* Cs2Mg(TeO3)2 (P-3m1): r2SCAN+rVV10 total magnetic moment per atom 0.00 μ_B/atom
* tetragonal Cs3Tl4Fe2F11 (cesium thallium iron fluoride) (I4/mmm, No. 139): r2SCAN+U D_calc 6.34 g/cc
* BiInS3 (Pnma): HSE06+D3 formation energy -0.59 eV per atom
* tetragonal CsCuF3 (cesium copper fluoride) (I4/mcm, No. 140): r²SCAN VB-edge F(p) orbital fraction 23 %
* orthorhombic CaF6Ge (Imma, No. 74): HSE calculated electronic band gap 6.87 eV
* Ba2LaTaO6 (C2/m): r²SCAN D_calc 7.08 g/cc, decomposition energy (negative if stable) -31 meV per atom, cohesive energy E_c 6.68 eV per atom
* dolomite-type B2MgO6Sn: GGA-PBE formation energy -2.28 eV per atom
* rhombohedral BrCu3S3Te (R3m, No. 160): r2SCAN+rVV10 D_calc 5.07 g/cc, decomposition energy (negative if stable) 44 meV per atom, cohesive energy E_c 3.43 eV per atom
* cubic ZrNbRu2 intermetallic (Fm-3m, No. 225), (111)-oriented surface: r²SCAN surface energy 2.31 J/m2
* double perovskite CrO6SbSr2 (C2/m, No. 12): r2SCAN+U maximum atomic magnetic moment μ_max 2.43 μB, saturation magnetization 0.00 T, energy of the lowest non-ferromagnetic order relative to the ferromagnetic state -1 meV per magnetic atom; vs experimental value: CrO6SbSr2 (P-1): ordered moment 2.368 μB (for Cr, 2 K, neutron powder diffraction)
* hexagonal Gd2H3S3Sc (P-6m2, No. 187): r²SCAN maximum atomic magnetic moment μ_max 6.81 μB, saturation magnetization 0.00 T, energy of the lowest non-ferromagnetic order relative to the ferromagnetic state -3 meV per magnetic atom
* cubic CoS (cobalt sulfide) (F-43m, No. 216): r2SCANh total magnetic moment per atom 0.00 μ_B/atom
* monoclinic MgNi11 intermetallic (C2/m, No. 12): r²SCAN maximum atomic magnetic moment μ_max 0.86 μB, saturation magnetization 0.65 T, absolute spin polarisation at the Fermi level 71 %, energy of the lowest non-ferromagnetic order relative to the ferromagnetic state 8.1 meV per magnetic atom
* R8 Si: r²SCAN total magnetic moment per atom 0.00 μ_B/atom
* orthorhombic LaIrGa2 intermetallic (Cmcm, No. 63), non-spin-polarized: GGA-PBE formation energy -0.71 eV per atom
* monoclinic NaCrH4 (sodium chromium hydride) (P2_1, No. 4): HSE calculated electronic band gap 3.80 eV
* HfAuTl (F-43m): r²SCAN q_Bader(Au) -1.55 e
* tetragonal FeHO2 (I4_1md, No. 109): r2SCAN+U maximum atomic magnetic moment μ_max 3.88 μB, saturation magnetization 0.00 T, energy of the lowest non-ferromagnetic order relative to the ferromagnetic state -75 meV per magnetic atom; vs experimental value: FeHO2 (α (goethite), Pnma): ordered moment 4 μB (for Fe); FeHO2 (α, goethite, Pnma): saturation magnetisation 0.0025 T (298 K, approximate, weak ferromagnetism of antiferromagnet)
* Sc5Tl3 (P63/mcm): GGA-PBE D_calc 7.16 g/cc, cohesive energy E_c 3.60 eV per atom, density of states at the Fermi energy 1.26 per eV per atom
* monoclinic K2TcCl6 (potassium technetium chloride) (P2_1/c, No. 14): r2SCAN+rVV10 D_calc 2.81 g/cc, decomposition energy (negative if stable) -118 meV per atom, cohesive energy E_c 3.53 eV per atom
* monoclinic Tl4Mn3Se5 (thallium manganese selenide) (Cm, No. 8): r2SCAN+rVV10 formation energy -0.66 eV per atom
* tetragonal Mn2Fe2Co3Ni intermetallic (P4/mmm, No. 123): GGA-PBE D_calc 7.98 g/cc, decomposition energy (negative if stable) 28 meV per atom, cohesive energy E_c 4.73 eV per atom, density of states at the Fermi energy 0.36 per eV per atom
* monoclinic F4Ga2O10S3 (Cm, No. 8): r2SCAN+rVV10 D_calc 3.29 g/cc, cohesive energy E_c 4.31 eV per atom
* hexagonal CePtSi (cerium platinum silicide) (P-6m2, No. 187): r²SCAN formation energy -1.17 eV per atom
* rhombohedral HNZr (R-3m, No. 166): r²SCAN mean atomic volume 10.9 Å3/atom
* hexagonal AlCsF4: HSE mean atomic volume 16.5 Å3/atom; vs experimental value: volume 16.12 Å³/atom (diffraction)
* rhombohedral BBe2F2HO3 (R32, No. 155): HSE calculated electronic band gap 7.98 eV
* trigonal In2O6Te (P321, No. 150): DD-r2SCANH with spin-orbit coupling calculated electronic band gap 4.32 eV
* orthorhombic AcPdSSe2Y (Cmcm, No. 63): r²SCAN calculated electronic band gap 0.80 eV
* monoclinic U3Ni2P2 (uranium nickel phosphide) (C2/m, No. 12): r²SCAN total magnetic moment per atom 1.07 μ_B/atom
* monoclinic CsAgTiO3 (cesium silver titanium oxide) (C2/c, No. 15): HSE calculated min. direct gap 3.19 eV, D_calc 4.76 g/cc, decomposition energy (negative if stable) 30 meV per atom
* monoclinic Rb2CoI4 (rubidium cobalt iodide) (P2_1/m, No. 11): r²SCAN total magnetic moment per atom 0.00 μ_B/atom